Calculated properties

| formula | symmetry | method | volume [Å³ per atom] | lab value |
|---|---|---|---|---|
| K8TiPbO8 | P1, No. 1 | PBEsol | 20 | - |
| Li2AgP | P63/mmc, No. 194 | PBEsol | 15 | - |
| TiNbGe4 | F222, No. 22 | PBE | 16 | - |
| chalcopyrite AgInS2 | I-42d, No. 122 | SevenNet-0 (machine-learned potential) | 25 | volume = 24.16 Å³/atom (diffraction) |
| zinc-blende CdSe | - | PBE+D4 | 29 | CdSe (P63mc): volume = 28.05 Å³/atom (diffraction) |
| PtSn4 | Ccce, No. 68 | PBEsol | 23 | volume = 23.39 Å³/atom (diffraction) |
| K2AlF5 | P4/mmm, No. 123 | PBEsol | 16 | volume = 16.45 Å³/atom (diffraction) |
| Na12Zn2SeS7 | P3m1 | PBEsol | 22 | - |
| AgCuF4 | P21/c, No. 14 | PET-MAD-S 1.6+D3(BJ) (machine-learned potential) | 13 | - |
| zinc-blende ZnS | - | r2SCAN | 20 | volume = 19.84 Å³/atom (diffraction) |
| K4PtPd | R-3m, No. 166 | PET-MAD-S 1.6 (machine-learned potential) | 37 | - |
| AlWMo | I4mm, No. 107 | PET-OMat-S (machine-learned potential) | 16 | - |
| CuZnAl4 | I422, No. 97 | PBEsol | 15 | - |
| RbW2O6 | Fd-3m, No. 227 | PET-OMAD-S (machine-learned potential) | 15 | - |
| AlGaAs2 | Cm, No. 8 | LDA | 22 | - |
| Ge2BiSbTe5 | Cm, No. 8 | SevenNet-0 (machine-learned potential) | 33 | - |
| InAl2BP4 | P3m1, No. 156 | r2SCAN | 20 | - |
| SbOBr | P4/nmm, No. 129 | LDA | 19 | - |
| SnW3O8 | Immm | r2SCAN | 11 | - |
| ZrCo6Ge6 | P6/mmm, No. 191 | PET-OMat-S (machine-learned potential) | 13 | volume = 13.32 Å³/atom (diffraction) |
| Sb8Te3Se2S7 | Pm, No. 6 | PBE+D3(BJ) | 26 | - |
| VRuNb2O8 | Immm | MACE-MPA-0 (machine-learned potential) | 12 | - |
| CdZnSSe | P3m1, No. 156 | PBE | 25 | - |
| TaB | Fm-3m, No. 225 | PET-OMat-S (machine-learned potential) | 12 | TaB (Cmcm): volume = 11.21 Å³/atom (diffraction) |